DFT results

DFT-r2SCAN run on Ti3Al5 [Pmmm, orthorhombic] finished: D(E) averaged from about 0.2 eV below to about 0.2 eV above EF = 0.522 states/eV per atom
r²SCAN+rVV10 run on ScGa2AlO6 [P-6m2] finished: ΔHf = -2.7 eV per atom
RPBE run on HfZr3O8 [Pmm2] (remark: doubtful) finished: hole conductivity effective mass (directional harmonic mean) = 1.732 m_e
DFT-PBEsol run on Cr3Si-type Nb3Si finished: D(E) averaged from about 0.2 eV below to about 0.2 eV above EF = 1.249 states/eV per atom
DFT-PBEsol run on zinc-blende FeO [F-43m] (remark: not the ground state) finished: average volume per atom = 12 A^3/atom; vs experiment: FeO (R-3m): volume = 10.04 Å³/atom (12 K, diffraction)
HSE03 run on Ge2PBr, sheet, -2% biaxial strain in its plane finished: ionization potential = 5.3 eV
DFT-PBEsol run on Si-II, -1% biaxial strain in the (001) plane (remark: doubtful) finished: strain energy = 2.698 meV per atom
AM05 run on TaSiC2 [R3m] finished: D(E) averaged from about 0.2 eV below to about 0.2 eV above EF = 0.383 states/eV per atom, mean carrier speed at the Fermi energy = 3.739 10⁵ m/s
CHGNet 0.3.0 (machine-learned potential) run on PbMgSe2 [P3m1, trigonal], at 2 GPa finished: average volume per atom = 30 A^3/atom
CHGNet 0.3.0 (machine-learned potential) run on FeMn2CSn [P4/mmm, tetragonal], +1.5% uniaxial strain along [100] finished: average volume per atom = 12 A^3/atom
MACE-MPA-0 (machine-learned potential) run on GaAlAs2 [P3m1], P3m1 order with 17% unlike pairs finished: average volume per atom = 24 A^3/atom
DFT-PBE run on Fe2Co3Ga [P4/mmm, tetragonal], -1.5% biaxial strain in the (100) plane finished: D(E) averaged from about 0.2 eV below to about 0.2 eV above EF = 0.558 states/eV per atom, degree of spin polarisation around EF = -39.28 %, maximum site-projected spin moment = 2.659 μB
SevenNet-l3i5 (machine-learned potential) run on Na2TaNbO6 [P4/mmm, tetragonal] finished: shear modulus (VRH average) = 98.70 GPa, polycrystalline Young's modulus (Hill) = 251.8 GPa, elastic tensor component C11 = 416.1 GPa, elastic tensor component C12 = 72.56 GPa, elastic tensor component C13 = 72.02 GPa, elastic tensor component C33 = 415.8 GPa
PET-OMAD-S (machine-learned potential) run on MgO [Pm-3n, cubic], -1% biaxial strain in the (001) plane finished: strain energy = 1.890 meV per atom, mean in-plane stress (negative in compression) = -2.095 GPa
DFT-PBEsol run on Ti3C2Ge [P63/mmc], +1.5% biaxial strain in the (0001) plane, other dimensions held finished: computed E_gap = 0.0 eV; vs experiment: unstrained Ti3C2Ge (MAX phase, P63/mmc): band gap = 0 eV (a metal, no gap)
rev-vdW-DF2 run on GaB5N3Sb3 [P-6m2, hexagonal] finished: mass density = 4.744 g/cm³, mean NN distance = 1.994 Å, a-axis lattice constant = 3.354 Å, length of lattice vector c = 19.08 Å, average of the 3 shortest interatomic distances from the Sb site = 2.049 Å
DFT-r2SCAN run on B2PSb [R3m, rhombohedral] finished: computed minimum direct band gap = 1.688 eV
SevenNet-l3i5 (machine-learned potential) run on LaBiGa2O6 [P4/mmm, tetragonal] finished: elastic tensor component C44 = 94.09 GPa, polycrystalline Poisson's ratio ν (Hill average) = 0.299, polycrystalline P-wave velocity = 6.035 km/s, transverse wave speed cT in a polycrystalline solid = 3.229 km/s, Debye characteristic temperature from elastic data = 469.9 K
DFT (LDA) run on SiTa [I-4m2] finished: ΔHf = 0.1 eV per atom
DFT-PBE run on SrPbHfTiO6 [I-4], -2% biaxial strain in the (100) plane (remark: doubtful) finished: hole conductivity effective mass (directional harmonic mean) = 1.209 m_e
DFT-r2SCAN run on ReO3-type FeF3 [Pm-3m, cubic] finished: average volume per atom = 14 A^3/atom; vs experiment: FeF3 (R-3c): volume = 12.98 Å³/atom (diffraction)
MACE-MPA-0 (machine-learned potential) run on InAlO3 [R3m, rhombohedral] finished: elastic tensor component C44 = 102.5 GPa, polycrystalline Poisson's ratio ν (Hill average) = 0.297, polycrystalline P-wave velocity = 7.186 km/s, transverse wave speed cT in a polycrystalline solid = 3.860 km/s, Debye characteristic temperature from elastic data = 573.1 K
DFT-PBE run on VWCr2N2 [P4mm, tetragonal] (remark: doubtful) finished: D(E) averaged from about 0.2 eV below to about 0.2 eV above EF = 0.471 states/eV per atom
DFT-PBEsol run on Tl5AuBi6 [I4/mmm, tetragonal] finished: mass density = 12.01 g/cm³, mean NN distance = 3.255 Å, a-axis lattice constant = 5.817 Å, length of lattice vector c = 20.21 Å, average of the 10 shortest interatomic distances from the Au site = 3.297 Å